Task: estimate the r2SCAN+rVV10 result for CsEuCl3 [Pnma].
Answer: B0 25 GPa

Experiment gives MnB2 (P6/mmm) a bulk modulus of 169.9 GPa (powder, X-ray diffraction in a diamond anvil cell).
Q: What does r2SCAN meta-GGA give for ReB2-type MnB2 [P63/mmc]?
A: The B0 is 262 GPa.

Q: What does r2SCAN meta-GGA give for SrGaGe [P-6m2]?
A: The B0 is 51 GPa.

Task: estimate the DFT (PBE) result for CrCo [P4/mmm].
Answer: B0 263 GPa

Q: What does r2SCAN meta-GGA give for Nd2ZnGa [P4/mmm]?
A: The B0 is 58 GPa.

Task: estimate the r2SCAN+rVV10 result for Sc2CF2 [P-3m1].
Answer: B0 89 GPa

Experimentally, ZrO2 (phase not stated) has a bulk modulus of 212 GPa.
Q: What does DFT (PBE) give for ZrO2 (zirconium oxide) [Pbcn]?
A: The B0 is 157 GPa.

Q: What does DFT (PBE) give for Sc2NiB6 [P4/mbm]?
A: The B0 is 196 GPa.

Task: estimate the r2SCAN meta-GGA result for palladinite (palladium monoxide) (no spin).
Answer: B0 180 GPa

Q: What does r2SCAN meta-GGA give for rock-salt ScS [Fm-3m]?
A: The B0 is 107 GPa.

Task: estimate the r2SCAN+rVV10 result for Na2ZnS2 [Ibam].
Answer: B0 38 GPa

Q: What does r2SCAN+rVV10 give for Li5SrYbBi3 [I4mm]?
A: The B0 is 34 GPa.

Task: estimate the r2SCAN meta-GGA result for Gd2O2Te [P-3m1].
Answer: B0 100 GPa

Q: What does r2SCAN+U give for CrWO4F2 [P1]?
A: The B0 is 43 GPa.

Task: estimate the r2SCAN+rVV10 result for ZnSi4P4Br2 [R-3m].
Answer: B0 38 GPa

Q: What does r2SCAN+U give for Fe2ThUO6 [Pmc2_1]?
A: The B0 is 167 GPa.

Task: estimate the r2SCAN+rVV10 result for Dy3TiBi5 [Pbcm].
Answer: B0 62 GPa

Q: What does r2SCAN meta-GGA give for Ti3RuPd4 [P4/mmm]?
A: The B0 is 190 GPa.

Q: What does r2SCAN meta-GGA give for AlB2AsO6 [C2]?
A: The B0 is 36 GPa.

Task: estimate the r2SCAN meta-GGA result for MgHg [Pm-3m].
Answer: B0 56 GPa

Q: What does r2SCAN meta-GGA give for NaCdVO4 [Cmcm]?
A: The B0 is 91 GPa.

Task: estimate the r2SCAN meta-GGA result for V3MnB2 [Amm2].
Answer: B0 156 GPa

Task: estimate the r2SCAN+rVV10 result for double perovskite cesium sodium bismuth chloride.
Answer: B0 24 GPa

Task: estimate the DFT (PBE) result for Tb2Pt3AuGe2 [P2_1] (no spin).
Answer: B0 125 GPa